First-principles data

Calculations on ZnHgS2 in #160 (+2% biaxial strain parallel to (0001)) with Stillinger-Weber (force field) yield a lowest zone-centre optic mode frequency (negative when imaginary) of 77.74 cm-1.
Calculations on a freestanding sheet of gallium selenide with MS2 yield a calculated E_gap of 2.51 eV.
Calculations on C40 tantalum digermanide (+1.5% biaxial strain parallel to (0001)) with GGA-PBEsol yield a mean atomic volume of 16.2 Å³ per atom. In experiments on unstrained TaGe2 (P6222), the volume is 15.79 Å³/atom (diffraction).
Calculations on Al4GaP4As in #160 with SevenNet-0 (machine-learned potential) yield an E_form of -0.57 eV per atom.
With DFT-LDA, we obtain for NbScP2Cl2 in #6 (remark: doubtful: it includes the strain energy of another functional's geometry) an E_form of -1.21 eV per atom.
With PET-OMAD-S (machine-learned potential), we obtain for NaLiAs2Se4 in Cm (+1% uniaxial strain along [010]) an elastic strain energy of 0.541 meV atom⁻¹ and an axial stress under uniaxial loading (tensile positive) of 0.800 GPa.
Calculations on W4MnFeB4 in P4/m with GGA-PBEsol yield a crystal density of 14.25 g/cm^3, a mean nearest-neighbor separation of 2.126 Å, a cell length a of 5.726 Å, a cell parameter along the c axis of 3.161 Å and an average of the 6 shortest interatomic distances from the W site of 2.322 Å.
With GGA-PBE, we obtain for Ga4As3 in R-3m a D(E) averaged from about 0.2 eV below to about 0.2 eV above E_F of 0.435 states/eV per atom.
Calculations on Al3PAs2 in #44 (-2% axial strain in the [010] direction) with GGA-PBEsol yield a d_max from Al to its first coordination shell of 2.445 Å and an average transverse strain of 0.512 %.
Calculations on SrSc2PbO6 in P4/mmm (at 6 GPa) with PW91 yield a mean atomic volume of 13.6 Å³ per atom.
Calculations on open-framework silicon (Si24) (+1.5% biaxial strain parallel to (100)) with GFN1-xTB (tight binding) yield a hole effective mass (harmonic mean over directions) of 0.455 mₑ, an elastic strain energy of 4.976 meV atom⁻¹ and a mean in-plane stress σ_∥ (positive = tensile) of 2.180 GPa. In the lab, unstrained Si (Fd-3m) shows a hole mass of 0.49 m_e (300 K).
Calculations on AlInN2 in P2/m (P2/m order with 56% unlike pairs) with GGA-PBEsol yield a mean atomic volume of 10.5 Å³ per atom.
Calculations on platinum (at p = 1.5 GPa) with GGA-PBEsol yield a D(E) averaged from about 0.2 eV below to about 0.2 eV above E_F of 1.753 states/eV per atom, an average v_F of 4.403 10⁵ m/s, a Drude ħω_p (rms average over x, y and z) of 8.932 eV and a ρ_0λ averaged over transport directions of 3.436 10⁻¹⁶ Ω m². As measured, Pt (fcc, Fm-3m) at ambient pressure has a plasma energy of 5.15 eV (optical).
With GGA-PBE, we obtain for PtCoNi6 in R-3m a magnetic moment per atom of 0.69 Bohr magnetons per atom.
Calculations on LaCa2CP in #99 (at p = 6 GPa) with r2SCAN meta-GGA yield a calculated E_gap of 0.00 eV.
With DFT-LDA, we obtain for a freestanding sheet of Bi2SSeTe (remark: doubtful) an electron affinity of 5.19 eV.
With PBE+D3(BJ), we obtain for MgZnO2 in P3m1 a calculated E_gap of 1.81 eV. Measurements on Mg0.5Zn0.5O (alloy) find a band gap of 4.5 eV (film).
Calculations on a freestanding sheet of bismuth sulfide (uniaxially strained by +6% along a shortest lattice vector, transverse dimensions unchanged) with GGA-PBE yield an elastic strain energy of 21.33 meV atom⁻¹ and a 2D uniaxial stress σ (positive in tension) of 3.909 N/m.
With PBE+D3(BJ), we obtain for indium nitride (shear strain of +2.25% between the [11-20] and [0001] directions) (remark: without LO-TO splitting) a highest phonon wavenumber at q = 0 (without LO–TO splitting) of 540 cm-1. In experiments on InN (F-43m), the highest zone-centre phonon is 457 cm⁻¹ (film, Raman scattering).
With r2SCAN meta-GGA, we obtain for LaNiSi in I41md (-1.5% biaxial strain in the (001) plane) a D(E) averaged from about 0.2 eV below to about 0.2 eV above E_F of 0.694 states/eV per atom, an elastic strain energy of 4.477 meV atom⁻¹ and a mean in-plane stress σ_∥ (positive = tensile) of -2.318 GPa.
With SevenNet-0 (machine-learned potential), we obtain for Sr2BiNbO6 in Amm2 a mean atomic volume of 24.3 Å³ per atom.
Calculations on SnTaBa2O6 in #123 with r2SCAN meta-GGA yield a mean atomic volume of 15.1 Å³ per atom.
Calculations on CdSnO2 in P4mm (on the lattice of ZnSnO2) with PBE+D3(BJ) yield a mean nearest-neighbor separation of 2.199 Å and an average of the 4 shortest interatomic distances from the Cd site of 2.243 Å.
With GGA-PBE, we obtain for ZrMg2GeO6 in #146 a crystal density of 4.689 g/cm^3, a mean nearest-neighbor separation of 1.980 Å, a cell length a of 5.205 Å, a cell parameter along the c axis of 13.97 Å and an average of the 6 shortest interatomic distances from the Zr site of 2.124 Å.